First-principles data

Calculations on SrAuS2 (C2/m, no. 12) with HSE06 yield a mass density of 5.809 g cm⁻³, a mean nearest-neighbour (NN) spacing of 2.507 Å, a lattice parameter a of 8.071 Å, a unit cell dimension b of 11.51 Å, a c of 4.292 Å and a lattice angle β of the conventional cell of 90.43 deg.
With LDA (VWN), we obtain for Co6RhNi (Pmm2, no. 25) a DOS within ~0.2 eV of E_F of 1.061 states/eV per atom, a spin polarization P close to the Fermi level of -42.35 % and a largest local magnetic moment (spin contribution) of 1.718 Bohr magnetons.
With MACE-MPA-0 (machine-learned potential), we obtain for CrCo2Ir2ZnGa2 (P4mm, no. 99) (remark: without LO-TO splitting) a top zone-centre optical mode of 235 1/cm.
With GGA-PBEsol, we obtain for Co2Ni3Pt5Cu6 (P1, no. 1) (P1 order with 59% unlike pairs) an E_form of -0.02 eV atom⁻¹.
As measured, unstrained CdCN2 (R-3m) has a volume of 13.10 Å³/atom (diffraction). With vdW-DF-cx, we obtain for CdCN2 (R-3m, no. 166) (-1.6% biaxial strain in the (0001) plane) a volume per atom of 12.9 A^3/atom.
Calculations on SrPb2SnTe3S (Pm, no. 6) (+2% uniaxial strain along [100], other dimensions held) with LAK yield a conduction-band effective mass of 0.34 m_0.
With SevenNet-0 (machine-learned potential), we obtain for Ti2V3Cu (R-3m, no. 166) an E_form of 0.00 eV atom⁻¹.
Calculations on CoIr3 (Pm-3m) (-2.4% biaxial strain in the (001) plane) with r2SCAN+rVV10 yield a DOS within ~0.2 eV of E_F of 1.324 states/eV per atom, a Fermi velocity averaged over the Fermi surface of 4.216 10⁵ m/s, a total energy per atom referenced to zero strain of 31.81 meV per atom and an avg. in-plane stress (+ = tension) of -16.58 GPa.
Calculations on Ta3Nb4Ir6 (R-3m, no. 166) with r2SCAN-L yield a calculated band gap of 0.00 eV.
Calculations on Fe2PtNi9 (P4/mmm, no. 123) with EAM (force field) yield a lowest zone-centre optic mode frequency (negative when imaginary) of 91.67 1/cm.
Calculations on LaZnAl2Ge (I4mm, no. 107) with vdW-DF-C09 yield a volume per atom of 19.8 A^3/atom.
With r²SCAN, we obtain for ordered BeGeP0.5Sb0.5As (Pm, no. 6) (P1 order with 50% unlike pairs) (remark: doubtful: a label or description may not fit the structure that was computed) an energy difference ΔE with respect to the C2 ordered configuration of 59.94 meV per atom.
Calculations on V3Ag (Pm-3m, no. 221) (at 5 GPa) with r²SCAN yield a volume per atom of 13.9 A^3/atom.
With r2SCAN+D3(BJ), we obtain for Ag3Cu4 (I4/mmm, no. 139) (-3% biaxial strain in the (001) plane) a calculated band gap of 0.00 eV.
Calculations on Ag2ZnSiO4 (Pc, no. 7) with HSE06 yield a calculated band gap of 2.24 eV.
Calculations on Ag2SnSbSe4 (P2/m) (-1.2% biaxial strain in the (001) plane) with GGA-PBEsol yield a DOS within ~0.2 eV of E_F of 0.213 states/eV per atom, a total energy per atom referenced to zero strain of 1.707 meV per atom and an avg. in-plane stress (+ = tension) of -1.031 GPa.
With PET-MAD-S 1.6 (machine-learned potential), we obtain for Ca3Re2O7 (I4/mmm, no. 139) a lowest zone-centre optic mode frequency (negative when imaginary) of -108.6 1/cm.
With BEEF-vdW, we obtain for Fe9Ge (C2/m, no. 12) (no spin) (remark: doubtful: the cells may differ in a second way, such as a distortion that only some of them made, so their differences needn't come from the stated change) a DOS within ~0.2 eV of E_F of 1.191 states/eV per atom.
Calculations on rutile VO2 (-3% uniaxial strain along [110]) with MACE-MPA-0 (machine-learned potential) yield a total energy per atom referenced to zero strain of 9.037 meV per atom and an applied uniaxial stress (σ > 0 for tension) of -9.507 GPa.
With PET-OMat-S (machine-learned potential), we obtain for Ag5Cu3 (Amm2, no. 38) a volume per atom of 15.6 A^3/atom.
Calculations on MgLi2SiS4 (I-42m, no. 121) with r²SCAN yield a calculated band gap of 3.67 eV.
Calculations on PdSe2 (P6_3/mmc, no. 194) with optPBE-vdW yield a DOS within ~0.2 eV of E_F of 0.607 states/eV per atom and an energy relative to the 1T phase of 247.5 meV per atom.
With LDA, we obtain for ordered Sn0.75Si0.75Ge0.5C (Cm, no. 8) (-0.8% biaxial strain in the (001) plane) a DOS within ~0.4 eV of E_F of 0.130 states/eV per atom.
Calculations on Hf4Co2Cu (R-3m, no. 166) (+2.4% uniaxial strain along [0001], other dimensions held) with r²SCAN yield a DOS within ~0.2 eV of E_F of 0.880 states/eV per atom, a total energy per atom referenced to zero strain of 5.258 meV per atom and an applied uniaxial stress (σ > 0 for tension) of 4.039 GPa.